Calculated properties

We ran PBE on fluorite O2Ti and found that its calculated smallest direct gap is 1.776 eV. Experiment gives O2Ti (anatase, I41/amd) a smallest direct gap of 3.98 eV (experiment quoted from earlier work).
We ran PBE0@PBE on Al8AsP7 (Pmm2, no. 25) and found that its calculated smallest direct gap is 2.907 eV.
We ran HSE06 on N3Sc2Y (Cmcm, no. 63) (uniaxial [010] strain of -0.75%) and found that its calculated smallest direct gap is 1.546 eV.
We ran r2SCAN on O4SiTi (P2, no. 3) and found that its calculated smallest direct gap is 4.232 eV.
When ZnCdBi4O12 (Pm) (+0.8% biaxial strain in the (100) plane) is calculated with r2SCAN (remark: doubtful: the gap is so narrow that the bands may be crossed or inverted), the calculated smallest direct gap is 0.114 eV.
We ran MS2 on paraelectric LiNbO3 (biaxial ε_∥ = +0.5%, (0001) plane) and found that its calculated smallest direct gap is 2.678 eV. In experiments on unstrained LiNbO3 (R3c), the smallest direct gap is 4.3 eV (single crystal, 298 K, direct transition).
We ran HSE06@PBE on Cd6SSe5 (P3m1, no. 156) (sheared by +3.38% between the [0001] and [11-20] axes) and found that its calculated smallest direct gap is 1.304 eV.
We ran SCAN on cubic CdTe (uniaxial strain ∥ [001]: +1%, transverse dimensions constant) and found that its calculated smallest direct gap is 0.968 eV. Experiment gives unstrained CdTe (F-43m) a band gap of 1.44 eV (298 K).
When HgPb4S4Se (Cm, no. 8) is calculated with GLLB-SC, the calculated smallest direct gap is 1.606 eV.
We ran revTPSS on KLaO6Sn2 (P4/mmm, no. 123) (biaxial ε_∥ = +2%, (001) plane) and found that its calculated smallest direct gap is 2.002 eV.
When SnSiO4 (Cmmm) (-3% biaxial strain in the (001) plane, other dimensions held) is calculated with GW (G₀W₀@PBEsol), the calculated smallest direct gap is 5.162 eV.
When Al2S2Se (P-3m1, no. 164) is calculated with rev-vdW-DF2, the calculated smallest direct gap is 0.351 eV.
We ran PBE on rhombohedral AgBiSe2 (R-3m, no. 166) and found that its calculated smallest direct gap is 0.855 eV.
When Al7As2N2P3 (Cm, no. 8) (P = 1.5 GPa) is calculated with LDA, the calculated smallest direct gap is 0.853 eV.
When a 2D sheet of Cl6GeHg is calculated with HSE06@PBE, the calculated smallest direct gap is 3.798 eV.
When a sheet of WMoS4 (+1% biaxial strain in its plane) is calculated with PBE, the calculated smallest direct gap is 1.601 eV.